Formula  Symmetry  System  experiment  Method  Remark  Vacuum work function [eV]
MnNiSe<sub>2</sub>  R3m  two-dimensional structure, layer count 4  -  rev-vdW-DF2  doubtful  4.67
B11 TiAg  P4/nmm  (100) surface plane, 8.6 Å thick  -  PBEsol  -  3.72
half-Heusler HfNiSn  F-43m  (110) surface, 8.6 Å film  -  r²SCAN  -  4.21
NbWS<sub>2</sub>Se<sub>2</sub>  Cm  two-dimensional structure, layer count 2  -  rev-vdW-DF2  doubtful  6.02
GST124  R3m  two-dimensional structure, layer count 2  -  rev-vdW-DF2  doubtful  5.30
MnNbAs2  P-3m1  (10-10) surface, 6.2 Å film  -  PBEsol  -  4.74
PtNiGe<sub>2</sub>  Pmn2<sub>1</sub>  (100) surface plane, 3.6 Å thick  -  optB86b-vdW  -  5.06
tantalum phosphide  I4<sub>1</sub>md  (110) surface plane, 7.0 Å thick  -  PBEsol  -  4.22
TaMoSe4  -  Nb substituting for Ta in a sheet, 16.7% Nb  -  PBE  -  5.42
TiGeSb  P4/nmm  (100) surface plane, 3.7 Å thick  -  PBE  -  4.26
TaC  -  (110) film, about 9 Å thick, with Nb for the outermost Ta  -  PBE  -  3.79
Pb<sub>3</sub>SiC<sub>2</sub>  -  B<sub>C</sub> center (4-fold site) in a sheet, 1/8 substitution  -  PBEsol  doubtful  4.52
ordered Mg<sub>0.75</sub>Cd<sub>0.25</sub>  -  slab cut parallel to the (111) plane, thickness t ≈ 8 Å  -  revPBE  -  3.34
molybdenum  Im-3m  (110) surface plane, 20.1 Å thick  work function 4.95 eV ((110) face)  PBE  -  4.54
AuSbS<sub>2</sub>  P4mm  two-dimensional structure, layer count 2  -  PBE+D3(BJ)  doubtful  4.95
Ca3Hg2  -  (100) film, about 8 Å thick, with Ag for the outermost Hg  -  PBE+D4  -  2.95
fcc copper  -  (001) surface plane, 7.1 Å thick  work function 4.6 eV (single crystal, (001) face)  r²SCAN+rVV10  -  4.57
L12 Fe<sub>3</sub>Pt  -  (111) surface plane, 8.6 Å thick  -  PW91  -  4.87
RuFe<sub>2</sub>Ni  P4/mmm  (110) surface plane, 6.3 Å thick  -  PBEsol  -  5.07
RhPb<sub>2</sub>  I4/mcm  (101) surface plane, 11.2 Å thick  -  PBEsol  -  4.07
PtNiAl<sub>2</sub>  I4/mmm  (100) surface plane, 6.2 Å thick  -  LDA  -  4.88
indium  -  slab cut parallel to the (001) plane, ≈9 Å thick, In → Au substitution at the outermost In sites  -  LDA  -  4.96
TaW  -  (100) film, about 11 Å thick, with Ti for the outermost Ta  -  r²SCAN  -  3.77
HfZrTiSe<sub>6</sub>  -  two-dimensional structure  -  WC  -  5.27